Simulation summary

Calculations on SnZrSr2O6 in P4/m, no. 83 with PBEsol yield a direction-averaged hole mass mh (harmonic mean) of 1.125 m_e.
Calculations on LaCaNaBr6 in P312, no. 149 with PBEsol yield a direction-averaged hole mass mh (harmonic mean) of 1.076 m_e.
With vdW-DF, we obtain for 24R-carborundum (+2% biaxial strain in the (0001) plane) a direction-averaged hole mass mh (harmonic mean) of 0.538 m_e. Measurements on unstrained SiC (6H, P63mc) find a hole mass of 1 m_e.
With LAK, we obtain for ilmenite-type MnGeO3 in R-3 (at 20 GPa) a direction-averaged hole mass mh (harmonic mean) of 2.773 m_e and a largest on-site spin moment of 4.474 Bohr magnetons. In experiments on MnGeO3 (R-3) at ambient pressure, the ordered moment is 4.6 μB (for Mn, 4.2 K, time-of-flight neutron powder diffraction).
With r²SCAN, we obtain for PbSiC2 in P3m1 a direction-averaged hole mass mh (harmonic mean) of 0.319 m_e.
Calculations on ordered Zr0.75Hf0.25O2 in C2/c, no. 15 with PBE (remark: doubtful) yield a direction-averaged hole mass mh (harmonic mean) of 1.588 m_e.
Calculations on beta-disodium disulfide (+2% biaxial strain in the (0001) plane) with GLLB-SC (remark: doubtful) yield a direction-averaged hole mass mh (harmonic mean) of 1.332 m_e.
Calculations on GaIn5P6 in Cm, no. 8 with r²SCAN yield a direction-averaged hole mass mh (harmonic mean) of 0.163 m_e.
With r²SCAN, we obtain for AlGa2YO6 in Cm, no. 8 (remark: doubtful) a direction-averaged hole mass mh (harmonic mean) of 5.393 m_e.
With PBE, we obtain for Pb3SSeTe in Cm, no. 8 a direction-averaged hole mass mh (harmonic mean) of 0.246 m_e.
Calculations on ordered Pb2Hf0.5Zr0.5SnO6 in Amm2, no. 38 with PBEsol yield a direction-averaged hole mass mh (harmonic mean) of 0.639 m_e.
With LDA, we obtain for ordered Ga0.625Al0.375Se0.75S0.25 in P3m1, no. 156 (-1% biaxial strain in the (0001) plane) a direction-averaged hole mass mh (harmonic mean) of 0.329 m_e.
Calculations on CsScMo2O8 (cesium scandium double molybdate) in P-3m1, no. 164 with PBE (remark: doubtful) yield a direction-averaged hole mass mh (harmonic mean) of 3.441 m_e.
Calculations on ZrAl2CaO6 in P4/mmm, no. 123 with PBEsol yield a direction-averaged hole mass mh (harmonic mean) of 0.761 m_e, a modulus of rigidity (Hill average) of 140.5 GPa, a Young's modulus E in the Hill approximation of 344.0 GPa, a C11 of 399.5 GPa and a C12 of 118.5 GPa.
With GLLB-SC, we obtain for ordered Ge0.5Si0.5O2 in Imm2, no. 44 (at 7.5 GPa) (remark: doubtful) a direction-averaged hole mass mh (harmonic mean) of 2.481 m_e.
Calculations on CsKY2Cd2N4 in I-42m (-1.6% biaxial strain in the (001) plane) with r²SCAN+rVV10 yield a direction-averaged hole mass mh (harmonic mean) of 1.499 m_e.